First-principles data

Compound	Space group	System	Functional	Remark	Volume [Å3/atom]	observed
cesium selenide	#194	pressurized to 0.5 GPa	PET-OMAD-S (machine-learned potential)	-	37.9	-
ZrW2HfSi4	Pmm2	at 4 GPa	r2SCAN	-	15.9	-
TaMoC2	P4/mmm	-	r2SCAN+D3(BJ)	-	10.6	-
ordered Zr₀.₅Hf₀.₅Cu	#51	pressurized to 8 GPa	PBE	-	16.4	-
Li₆MgF₈	#225	under biaxial strain of -2% in the (110) plane	PBEsol	-	8.8	-
Mg₂Bi₂O₇	#12	-	SevenNet-0 (machine-learned potential)	-	15.6	-
ZrTaMn	#74	under biaxial strain of -3% in the (010) plane	PBE	-	16.8	-
Sn4S4Se3Te	P3m1	-1% uniaxial strain along [11-20]	PBE+D3(BJ)	-	24.5	-
γ-zirconium monohydride	-	pressurized to 6 GPa	PET-OMat-S (machine-learned potential)	-	12.5	ZrH (P42/mmc) at ambient pressure: volume = 13.01 Å³/atom (diffraction)
ordered MnGa₀.₅Al₀.₅	#47	-	MACE-MPA-0 (machine-learned potential)	-	13.5	-
WMo3Se2Te6	P3m1	-	rev-vdW-DF2	-	24.1	-
ordered Zr₀.₂₅Ti₀.₇₅Si₂	#38	-	PBEsol	-	14.5	-
TiTaCo₆	#123	uniaxially strained by -3% along [100]	EAM (force field)	-	12.4	-
YScAlN₃	#107	-	PBEsol	-	11.7	-
Li₂NbBiO₆	#146	uniaxially strained by -1.6% along [11̄00]	PBEsol	-	11.7	-
Al₂NP	#156	-	PBE+D3(BJ)	-	14.8	-
ordered In₀.₅Al₀.₅Bi	#47	-	PET-MAD-S 1.6 (machine-learned potential)	-	27.9	-
ordered Hf₀.₂₅Zr₀.₇₅O₂	#12	-	SevenNet-l3i5 (machine-learned potential)	-	11.3	-
HfSi3C4	P3m1	-	MACE-MPA-0 (machine-learned potential)	-	12.0	-
demicheleite-(Br) (bismuth sulfobromide)	-	-	PBE+D3(BJ)	-	26.8	volume = 26.00 Å³/atom (diffraction)
tungsten carbide	#160	under biaxial strain of -2.4% in the (0001) plane	LDA	-	9.8	unstrained WC (P-6m2): volume = 10.38 Å³/atom (300 K, diffraction)
anatase titanium dioxide	#141	uniaxially strained by -0.5% along [110]	GFN1-xTB (tight binding)	-	10.2	unstrained TiO2 (I41/amd): volume = 11.36 Å³/atom (diffraction)
BaSrNbPbO₆	#47	-	PBEsol	-	15.2	-
ordered InSe₀.₂₅S₀.₇₅	#6	-	r2SCAN	doubtful: it relaxed to a cell whose proportions differ from the given one's by over 8%	25.6	-